Task: estimate the BEEF-vdW result for Hf2TiNbSi8 (No. 21).
Answer: electronic DOS in a window of about ±0.4 eV centered on the Fermi energy 0.275 states/eV per atom

Q: What does WC give for In incorporated on the Cd sublattice (site 2 of 2) in CdZnO2 (No. 3) (site fraction 1/6) (remark: doubtful: it includes the strain energy of another functional's geometry)?
A: The substitution energy E_sub is -0.87 eV.

Task: estimate the EV93 result for Sn substituting for Ta (site 1 of 2) in HfTa2MoC4 (I-4m2) (10% Sn).
Answer: electronic DOS in a window of about ±0.4 eV centered on the Fermi energy 0.337 states/eV per atom

Q: What does hybrid DFT (HSE06) give for the (010) surface of NaHClBr (Cm) (6.6 Å film)?
A: The surface energy is 0.13 J m-2.

Task: estimate the DFT (LDA) result for Bi incorporated on the Zn sublattice (site 1 of 2) in Zn3Ta2O8 (No. 15) (site fraction 1/6).
Answer: computed maximum gap around the Fermi energy 2.623 eV and computed energy gap between occupied and unoccupied states 0.000 eV
In the lab, undoped Zn3Ta2O8 (C2/c) shows a band gap of 4.5 eV (powder, UV-Vis diffuse reflectance).

Task: estimate the DFT (PBEsol) result for Ag2CuAl2 (No. 160) (remark: without LO-TO splitting).
Answer: highest-frequency Γ mode without LO–TO splitting 338 cm⁻¹

Task: estimate the hybrid DFT (HSE06) result for Pb substituting for Sb (11-fold site) in Ti2Ru3Sb2 (R3m) (1 in 14) (remark: doubtful: it includes the strain energy of another functional's geometry).
Answer: substitution energy E_sub 1.79 eV

Task: estimate the DFT (r2SCAN) result for CaTiSb2 (No. 166).
Answer: electronic DOS in a window of about ±0.4 eV centered on the Fermi energy 0.403 states/eV per atom

Task: estimate the rev-vdW-DF2 result for the (10-10) surface of Hf5MoN6 (No. 189) (slab thickness = 9.2 Å).
Answer: electronic DOS in a window of about ±0.2 eV centered on the Fermi energy 0.458 states/eV per atom

Q: What does hybrid DFT (HSE06) give for Ti6GaN (R-3)?
A: The electronic DOS in a window of about ±0.2 eV centered on the Fermi energy is 0.540 states/eV per atom.

Q: What does r²SCAN+rVV10 give for Hg incorporated on the Zn sublattice in MgRh4ZnGa2 (No. 123) (site fraction 1/4)?
A: The electronic DOS in a window of about ±0.4 eV centered on the Fermi energy is 0.299 states/eV per atom.

Task: estimate the EV93 result for the (100) surface of K2CdSiTe4 (I-42m) (12.7 Å film).
Answer: ionization potential 4.99 eV

Q: What does HSE12s give for a neutral Pd antisite on the Y site (4-fold site) in Y3Pd2 (No. 127) (supercell of 30 atoms)?
A: The electronic DOS in a window of about ±0.4 eV centered on the Fermi energy is 0.772 states/eV per atom.

Q: What does DFT (r2SCAN) give for Y2CBr2 (No. 166)?
A: The computed maximum gap around the Fermi energy is 1.166 eV and the computed energy gap between occupied and unoccupied states is 1.166 eV.

Q: What does r²SCAN+rVV10 give for Tl incorporated on the Al sublattice in Ta3Al2C (No. 213) (site fraction 1/16)?
A: The substitution energy E_sub is 1.93 eV.

Task: estimate the hybrid DFT (HSE06) result for NbWTi2O8 (No. 35).
Answer: electronic DOS in a window of about ±0.4 eV centered on the Fermi energy 0.159 states/eV per atom

Task: estimate the HISS result for an isolated sheet of Hf3Ti2S4Se6 (remark: doubtful).
Answer: electron affinity (EA) 5.12 eV

Task: estimate the DFT (PBEsol) result for the (100) surface of CoPdP (No. 129) (slab thickness = 5.3 Å).
Answer: surface energy 1.93 J m-2

Task: estimate the DFT (LDA) result for Rh4Pt (No. 87) (remark: doubtful: it includes the strain energy of another functional's geometry).
Answer: formation energy 0.00 eV per atom

Q: What does DFT (r2SCAN) give for La2PtNiZn4 (No. 38)?
A: The electronic DOS in a window of about ±0.4 eV centered on the Fermi energy is 0.438 states/eV per atom.

Q: What does OFR2 give for the (100) surface of Ca3Ag2F8 (No. 10) (slab thickness = 20.0 Å) (remark: doubtful: the result may owe much to the strain of another method's geometry)?
A: The ionization potential is 5.55 eV.

Task: estimate the DFT (r2SCAN) result for a neutral Mo-on-Ni antisite in MoRu2Ni (P4/mmm) (32-atom cell, from the pure elements).
Answer: formation energy 0.82 eV

Q: What does SOGGA give for the (100) surface of HfPtPdCu (I-4m2) (4.0 Å film)?
A: The electronic DOS in a window of about ±0.2 eV centered on the Fermi energy is 0.791 states/eV per atom.

Task: estimate the DFT (r2SCAN) result for Ge incorporated on the Al sublattice (next to 8 Al and 4 Mo) in TaTiMo2Al12 (No. 69) (site fraction 1/24).
Answer: substitution energy E_sub 1.25 eV